| Crystal | Space group | System | lab value | Functional | Result |
|---|---|---|---|---|---|
| MgHg$_4$S$_3$Se$_2$ | R3m | - | - | DFT-r2SCAN | elastic constant C44 13.03 GPa; Poisson's ratio (Hill average) 0.374; longitudinal speed of sound in a polycrystal 3.328 km/s; transverse speed of sound in a polycrystal 1.490 km/s; elastic Debye temperature 167.5 K |
| Mn$_5$Ga$_2$C$_3$ | R$\bar{3}$m | - | - | MACE-MPA-0 (machine-learned potential) | elastic constant C44 74.30 GPa; Poisson's ratio (Hill average) 0.224; longitudinal speed of sound in a polycrystal 5.634 km/s; transverse speed of sound in a polycrystal 3.359 km/s; elastic Debye temperature 507.6 K |
| SrCaPd$_8$Sn$_4$ | I422 | - | - | SevenNet-0 (machine-learned potential) | elastic constant C44 22.14 GPa; Poisson's ratio (Hill average) 0.424; longitudinal speed of sound in a polycrystal 3.917 km/s; transverse speed of sound in a polycrystal 1.423 km/s; elastic Debye temperature 175.9 K |
| Sr$_3$LaAg$_4$ | R$\bar{3}$m | - | - | PET-OMAD-S (machine-learned potential) | elastic constant C44 15.60 GPa; Poisson's ratio (Hill average) 0.300; longitudinal speed of sound in a polycrystal 3.070 km/s; transverse speed of sound in a polycrystal 1.640 km/s; elastic Debye temperature 179.8 K |
| MnFe$_2$Cd | P4/mmm | - | - | PET-OMat-S (machine-learned potential) | elastic constant C44 55.42 GPa; Poisson's ratio (Hill average) 0.319 |
| Sc$_5$SiTe$_4$ | I4/m | - | - | PET-OMAD-S (machine-learned potential) | elastic constant C44 23.59 GPa; Poisson's ratio (Hill average) 0.259; longitudinal speed of sound in a polycrystal 4.737 km/s; transverse speed of sound in a polycrystal 2.700 km/s; elastic Debye temperature 312.1 K |
| Sr$_2$AuZn$_2$Sb$_3$ | P6$_3$/mmc | at 0.5 GPa | - | DFT-PBEsol | elastic constant C44 10.47 GPa; Poisson's ratio (Hill average) 0.341; longitudinal speed of sound in a polycrystal 3.406 km/s; transverse speed of sound in a polycrystal 1.672 km/s; elastic Debye temperature 187.0 K |
| hexagonal WC | - | - | C44 328 GPa (single crystal), Poisson's ratio 0.22 (298 K), longitudinal speed of sound 6655 m/s, transverse speed of sound 4.4 km/s (ceramic, 98.5% dense, sound velocity measurement), Debye temperature 617 K (from elastic constants, per gram-atom of alloy) | PET-MAD-S 1.6 (machine-learned potential) | elastic constant C44 253.1 GPa; Poisson's ratio (Hill average) 0.218; longitudinal speed of sound in a polycrystal 6.518 km/s; transverse speed of sound in a polycrystal 3.916 km/s; elastic Debye temperature 588.3 K |
| Rb$_2$NaBi | P6$_3$/mmc | - | - | DFT-PBEsol | elastic constant C44 6.82 GPa; Poisson's ratio (Hill average) 0.242; longitudinal speed of sound in a polycrystal 2.370 km/s; transverse speed of sound in a polycrystal 1.382 km/s; elastic Debye temperature 130.8 K |
| Cd$_2$Zn$_2$S$_3$Te | R3m | - | - | SevenNet-l3i5 (machine-learned potential) | elastic constant C44 12.34 GPa; Poisson's ratio (Hill average) 0.369; longitudinal speed of sound in a polycrystal 3.881 km/s; transverse speed of sound in a polycrystal 1.768 km/s; elastic Debye temperature 202.3 K |
| Sc$_2$Zn | I4/mmm | - | - | PET-OMat-S (machine-learned potential) | elastic constant C44 48.22 GPa; Poisson's ratio (Hill average) 0.268; longitudinal speed of sound in a polycrystal 5.088 km/s; transverse speed of sound in a polycrystal 2.863 km/s; elastic Debye temperature 343.4 K |
| BaCuPSe$_4$ | I$\bar{4}$ | - | - | SevenNet-l3i5 (machine-learned potential) | elastic constant C44 6.35 GPa; Poisson's ratio (Hill average) 0.396; longitudinal speed of sound in a polycrystal 2.827 km/s; transverse speed of sound in a polycrystal 1.173 km/s; elastic Debye temperature 126.2 K |